{"formula": "zirconium tetrachloride (ZrCl4)", "sg": "P2/c", "case": "-3% uniaxial deformation along [100]", "xc": "DFT-LDA", "computed smallest direct gap [eV]": 3.527}
{"formula": "rock salt silver chloride", "sg": "Fm-3m", "case": "-3% equibiaxial strain in (110)", "xc": "DFT (r2SCAN)", "computed smallest direct gap [eV]": 3.641, "lab value": "unstrained AgCl (Fm-3m): smallest direct gap = 5.15 eV (single crystal, direct transition at zone centre)"}
{"formula": "PdCdP4", "sg": "Pc", "case": "in the unit cell of PdZnP4", "xc": "HSEsol", "computed smallest direct gap [eV]": 1.227}
{"formula": "tellurium dibromide (TeBr2)", "sg": "P4_2/mnm", "xc": "rev-vdW-DF2", "computed smallest direct gap [eV]": 0.636}
{"formula": "cubic boron arsenide", "sg": "F-43m", "xc": "GW (G0W0@PBEsol)", "computed smallest direct gap [eV]": 4.080, "lab value": "smallest direct gap = 4.12 eV (zinc blende, 300 K, spectroscopic ellipsometry)"}
{"formula": "GeSi5N8", "sg": "Pm", "case": "+2.25% biaxial strain in the (001) plane, other dimensions held", "xc": "HSE06@PBE", "computed smallest direct gap [eV]": 5.385}
{"formula": "Y4PO4I", "sg": "C2/m", "xc": "hybrid DFT (HSE06)", "computed smallest direct gap [eV]": 1.364}
{"formula": "ZrSnS4", "case": "freestanding sheet, ΔL/L0 = +2.4% along the in-plane direction orthogonal to a shortest lattice vector, other dimensions clamped", "xc": "DFT-LDA", "computed smallest direct gap [eV]": 0.640}
{"formula": "ordered Hf0.25Zr0.25Ti0.5O2", "sg": "Pmm2", "case": "+3.6% uniaxial deformation along [001]", "xc": "r2SCAN+SOC", "computed smallest direct gap [eV]": 2.731}
{"formula": "ordered InP0.375As0.625", "sg": "Pm", "case": "Pm ordered phase, 42% dissimilar pairs", "xc": "DFT (r2SCAN)", "computed smallest direct gap [eV]": 0.397}
{"formula": "ordered Sn0.375Ge0.625", "sg": "Pm", "xc": "PBEsol0", "remark": "doubtful: the step to a band edge, which was taken from another method's bands, may not hold here", "computed smallest direct gap [eV]": 0.593}
{"formula": "Li2ZrTeO6", "sg": "R3", "xc": "GW (G0W0@PBE)", "computed smallest direct gap [eV]": 5.221}
{"formula": "LaAgSn2O6", "sg": "P4/mmm", "case": "8 GPa", "xc": "HSE06@PBE", "computed smallest direct gap [eV]": 3.603}
{"formula": "1T-hafnium disulfide", "xc": "GW (G0W0@PBE)", "computed smallest direct gap [eV]": 2.849}
{"formula": "2H-SiC", "sg": "P63mc", "case": "+1.12% shear strain between [0001] and [1-100]", "xc": "GFN1-xTB (tight binding)", "computed smallest direct gap [eV]": 4.215, "lab value": "unstrained SiC (cubic, F-43m): smallest direct gap = 6.0 eV (300 K)"}
{"formula": "tin disulfide (SnS2)", "case": "freestanding sheet", "xc": "HSE06@PBE", "computed smallest direct gap [eV]": 2.754}
{"formula": "Cs2CaH2Cl2", "sg": "P4/mmm", "case": "in the unit cell of Rb2CaH2Cl2", "xc": "DFT-LDA", "computed smallest direct gap [eV]": 3.680}
{"formula": "NaBiO2", "sg": "C2/c", "case": "+1.5% uniaxial strain along [001], other dimensions held", "xc": "HSE06@PBE", "computed smallest direct gap [eV]": 1.957}
{"formula": "YAlN2", "sg": "P3m1", "xc": "hybrid DFT (HSE06)", "computed smallest direct gap [eV]": 3.754}
{"formula": "cubic zinc indium sulfide", "sg": "Fd-3m", "xc": "revPBE", "computed smallest direct gap [eV]": 1.603, "lab value": "ZnIn2S4 (hexagonal, P63mc): band gap = 2.5 eV (powder, 300 K, UV-Vis diffuse reflectance)"}
{"formula": "InGa2P3", "sg": "P3m1", "xc": "hybrid DFT (HSE06)", "computed smallest direct gap [eV]": 1.926}
{"formula": "GeSi2O6", "sg": "C2", "case": "+2% [001] uniaxial strain, lateral dimensions fixed", "xc": "optB88-vdW", "computed smallest direct gap [eV]": 4.825}
{"formula": "BaHg2Si2Se7", "sg": "Pc", "xc": "HSE06@PBE", "computed smallest direct gap [eV]": 1.852}
{"formula": "lithium gallate (LiGaO2)", "sg": "Pna2_1", "case": "+1% equibiaxial strain in (010)", "xc": "PW91", "computed smallest direct gap [eV]": 3.167, "lab value": "unstrained LiGaO2 (Pna21): band gap = 5.6 eV (powder, optical band gap)"}
{"formula": "Al3PAsSb", "sg": "Imm2", "case": "on the lattice of Ga3PAsSb", "xc": "DFT (PBE)", "computed smallest direct gap [eV]": 1.118}
{"formula": "Tl12NFBr8", "sg": "P4/m", "case": "strained +3% in shear between [001] and [100]", "xc": "DFT (PBE)", "computed smallest direct gap [eV]": 1.054}
{"formula": "Sc2GaAlS6", "sg": "R3", "case": "+2% uniaxial strain along [0001]", "xc": "GW (G0W0@PBE)", "computed smallest direct gap [eV]": 2.777}
{"formula": "titanium dioxide (TiO2)", "sg": "Pnma", "case": "-4.5% equibiaxial strain in (001)", "xc": "HSEsol", "computed smallest direct gap [eV]": 4.566, "lab value": "unstrained TiO2 (anatase, I41/amd): smallest direct gap = 3.5 eV"}
{"formula": "rhodium(III) sulfide (Rh2S3)", "sg": "R-3c", "case": "3 GPa", "xc": "vdW-DF", "computed smallest direct gap [eV]": 0.613, "lab value": "Rh2S3 (Pbcn) at ambient pressure: band gap = 0.8 eV (300 K, thermal activation)"}
{"formula": "Sn3CdO4", "sg": "P4mm", "case": "in the unit cell of Sn3ZnO4", "xc": "hybrid DFT (HSE06)", "computed smallest direct gap [eV]": 1.824}
{"formula": "HInO2", "sg": "Pa-3", "case": "started as Pa-3", "xc": "DFT (PBE)", "computed smallest direct gap [eV]": 2.001, "lab value": "HInO2 (Pmn21): optical gap = 3.7 eV (at an unstated temperature, by diffuse reflectance, on a powder)"}
{"formula": "γ-indium monoselenide", "case": "-3% uniaxial deformation along [0001]", "xc": "PBE+D3(BJ)", "remark": "doubtful: the gap is so narrow that the bands may be crossed or inverted", "computed smallest direct gap [eV]": 0.132, "lab value": "unstrained InSe (rhombohedral, R3m): smallest direct gap = 1.35 eV"}